At the PBEsol level, the (010) surface plane of Na$_{2}$PbO$_{2}$ (space group P2$_{1}$2$_{1}$2$_{1}$) (6.8 Å thick film) shows a mean distance to the nearest neighbour of 2.178 Å, a distance between the film's outermost nuclei of 9.040 Å and a shortest distance between two atoms of 2.103 Å.
In the lab, PdSe2 (puckered pentagonal layered, Pbca) shows a work function of 4.88 eV (film, 20 layers, Kelvin probe force microscopy). According to r2SCAN, the (100) surface plane of PdSe$_{2}$ (space group Pa-3) (9.5 Å thick film) has a work function of 5.0 eV.
At the PET-MAD-S 1.6 (machine-learned potential) level, ZrIn$_{3}$N$_{4}$ (space group Pm-3m) shows a bulk modulus of 185 GPa.
At the SevenNet-l3i5 (machine-learned potential) level, ordered PbHf$_{0.5}$Ti$_{0.5}$O$_{3}$ (space group P4/mmm) shows a volume of 13 Å³/atom.
According to PBE+D3, Sn incorporated on the P sublattice (Sn$_{P}$) (site 4 of 6) in ordered In$_{0.5}$Ga$_{0.5}$P (space group Pm) (1-in-12 replacement) (remark: doubtful: it includes the strain energy of another functional's geometry) has a substitution energy of 2.0 eV.
At the r2SCAN level, the (110) surface plane of chalcopyrite BeSnAs$_{2}$ (space group I-42d) (7.9 Å thick film) shows a mean distance to the nearest neighbour of 2.327 Å, a distance between the film's outermost nuclei of 6.537 Å and a shortest distance between two atoms of 2.212 Å.
When AlGa2N3 (alloy, P63mc) is measured, the band gap is 4.09 eV (film, photoluminescence peak). According to HSE06@PBE, AlGa$_{2}$N$_{3}$ (space group Imm2) has a computed smallest direct gap of 3.795 eV.
At the PET-MAD-S 1.6 (machine-learned potential) level, a neutral interstitial F atom (F$_{i}$) in In$_{4}$AsN$_{3}$ (space group P-43m) (supercell size: 32 atoms, reference: pure elements) shows a formation energy of -2.7 eV.
According to PBE, CuIn$_{2}$ (space group C2/m) has a density of states within about 0.2 eV of the Fermi level of 0.332 states/eV per atom and a mean Fermi velocity of 10.71 10⁵ m/s.
According to rev-vdW-DF2, ordered Ta$_{0.5}$Nb$_{0.5}$N (space group P-6) has a density of states within about 0.4 eV of the Fermi level of 0.120 states/eV per atom.
According to PBEsol, tetragonal AlTiBi2O6 (space group #107) has a magnetic moment of 0.0 μB/atom.
According to PBE, the (001) surface plane of Ta$_{2}$NbGe$_{6}$ (space group C222) (13.6 Å thick film) has a mean distance to the nearest neighbour of 2.621 Å, a distance between the film's outermost nuclei of 11.81 Å and a shortest distance between two atoms of 2.574 Å.